DFT results

crystal & space group & theory & result & measured \\
\hline
Al$_2$InB$_2$As$_5$ & R3m, #160 & PBEsol & isotropic shear modulus μ (Hill approximation) 43.89 GPa; VRH Young's modulus 111.1 GPa; C$_{11}$ 132.7 GPa; C$_{12}$ 42.79 GPa; C$_{13}$ 43.16 GPa; C$_{33}$ 199.2 GPa & - \\
GaInV$_4$C$_2$ & P$\bar{6}$m2, #187 & PET-OMat-S (machine-learned potential) & isotropic shear modulus μ (Hill approximation) 108.8 GPa; VRH Young's modulus 263.3 GPa; C$_{11}$ 284.1 GPa; C$_{12}$ 69.39 GPa; C$_{13}$ 96.44 GPa; C$_{33}$ 272.8 GPa & - \\
Na4Cd4As3P & P-43m & PBEsol & isotropic shear modulus μ (Hill approximation) 26.57 GPa; VRH Young's modulus 66.94 GPa; highest Gamma-point phonon wavenumber of the calculated cell 254.2 cm^-1; mixing energy relative to NaCdAs and NaCdP in the F$\bar{4}$3m structure 2.210 meV/atom; Hill-averaged Poisson ratio 0.260; longitudinal sound velocity v$_l$ (polycrystalline) 4.087 km/s & - \\
MoCl$_4$ & C2/m, #12 & r2SCAN+rVV10 & isotropic shear modulus μ (Hill approximation) 11.50 GPa; VRH Young's modulus 29.45 GPa; Hill-averaged Poisson ratio 0.280 & - \\
MgS & Cmc2$_1$, #36 & PET-OMAD-S (machine-learned potential) & isotropic shear modulus μ (Hill approximation) 15.43 GPa; VRH Young's modulus 42.36 GPa; Hill-averaged Poisson ratio 0.373; longitudinal sound velocity v$_l$ (polycrystalline) 6.058 km/s; polycrystalline transverse sound velocity 2.725 km/s; Debye temperature Θ$_D$ from the average sound velocity 324.0 K & - \\
Sc$_2$O$_3$ & R$\bar{3}$c, #167 & r²SCAN & isotropic shear modulus μ (Hill approximation) 88.93 GPa; VRH Young's modulus 230.5 GPa; C$_{11}$ 331.3 GPa; C$_{12}$ 158.0 GPa; C$_{13}$ 119.0 GPa; C$_{33}$ 261.8 GPa & Sc2O3 (Ia-3): Young's modulus = 221 GPa; Sc2O3 (cubic, Ia-3): shear modulus = 90 GPa (293 K) \\
Ta5W4 & I4/mmm & EAM (force field) & isotropic shear modulus μ (Hill approximation) 98.07 GPa; VRH Young's modulus 258.4 GPa; C$_{11}$ 338.8 GPa; C$_{12}$ 186.1 GPa; C$_{13}$ 183.5 GPa; C$_{33}$ 336.4 GPa & - \\
GaAlSr$_3$As$_4$ & C2, #5 & PET-OMAD-S+D3(BJ) (machine-learned potential) & isotropic shear modulus μ (Hill approximation) 28.98 GPa; VRH Young's modulus 72.89 GPa; highest Gamma-point phonon wavenumber of the calculated cell 340.6 cm^-1; mixing energy relative to Sr$_3$Ga$_2$As$_4$ and Sr$_3$Al$_2$As$_4$ in the C2/c structure -0.543 meV/atom; Hill-averaged Poisson ratio 0.258; longitudinal sound velocity v$_l$ (polycrystalline) 4.285 km/s & - \\
Pt2NiPd5Ge4Si4 & I4mm & PET-OMat-S (machine-learned potential) & isotropic shear modulus μ (Hill approximation) 40.35 GPa; VRH Young's modulus 110.4 GPa; highest Gamma-point phonon wavenumber of the calculated cell 377.8 cm^-1; mixing energy relative to PtNi$_3$Ge$_2$Si$_2$ and PtPd$_3$Ge$_2$Si$_2$ in the Pmm2 structure 12.48 meV/atom; Hill-averaged Poisson ratio 0.368; longitudinal sound velocity v$_l$ (polycrystalline) 4.500 km/s & - \\
AlIn2As3 & Cmc21 & PET-OMat-S (machine-learned potential) & isotropic shear modulus μ (Hill approximation) 29.07 GPa; VRH Young's modulus 73.91 GPa; mixing energy relative to InAs and AlAs in the P63mc structure 2.764 meV/atom; Hill-averaged Poisson ratio 0.271; theoretical Vickers hardness (H$_v$, empirical model) 4.389 GPa; longitudinal sound velocity v$_l$ (polycrystalline) 4.361 km/s & - \\
Sc3AlTe6 & R-3 & PBEsol & isotropic shear modulus μ (Hill approximation) 27.02 GPa; VRH Young's modulus 65.82 GPa; C$_{11}$ 69.84 GPa; C$_{12}$ 19.63 GPa; C$_{13}$ 23.84 GPa; C$_{33}$ 76.76 GPa & - \\
SrCuNiF6 & C2 & PBEsol & isotropic shear modulus μ (Hill approximation) 23.49 GPa; VRH Young's modulus 63.33 GPa; largest local magnetic moment (spin contribution) 1.719 μ_B; Hill-averaged Poisson ratio 0.348; longitudinal sound velocity v$_l$ (polycrystalline) 4.831 km/s; polycrystalline transverse sound velocity 2.333 km/s & - \\
Sr$_2$SO$_5$ & C2, #5 & SevenNet-0 (machine-learned potential) & isotropic shear modulus μ (Hill approximation) 18.13 GPa; VRH Young's modulus 47.87 GPa; highest Gamma-point phonon wavenumber of the calculated cell 789.7 cm^-1; Hill-averaged Poisson ratio 0.320; longitudinal sound velocity v$_l$ (polycrystalline) 4.207 km/s; polycrystalline transverse sound velocity 2.163 km/s & - \\
HgTeSe$_2$ & C2/m, #12 & rVV10 & isotropic shear modulus μ (Hill approximation) 15.58 GPa; VRH Young's modulus 40.27 GPa; Hill-averaged Poisson ratio 0.292 & - \\
Sn$_2$Ni$_4$Sr$_4$SiGe$_5$ & Cm, #8 & SevenNet-0 (machine-learned potential) & isotropic shear modulus μ (Hill approximation) 18.79 GPa; VRH Young's modulus 51.53 GPa; highest Gamma-point phonon wavenumber of the calculated cell 294.4 cm^-1; mixing energy relative to Sr$_2$Ni$_2$SnSi$_3$ and Sr$_2$Ni$_2$SnGe$_3$ in the Cm structure 8.103 meV/atom; Hill-averaged Poisson ratio 0.371; longitudinal sound velocity v$_l$ (polycrystalline) 3.930 km/s & - \\
Ni$_6$Pt$_2$CoCu$_5$ & Cm, #8 & PET-OMat-S (machine-learned potential) & isotropic shear modulus μ (Hill approximation) 61.18 GPa; VRH Young's modulus 164.7 GPa; highest Gamma-point phonon wavenumber of the calculated cell 270.5 cm^-1; Hill-averaged Poisson ratio 0.346; longitudinal sound velocity v$_l$ (polycrystalline) 4.843 km/s; polycrystalline transverse sound velocity 2.349 km/s & - \\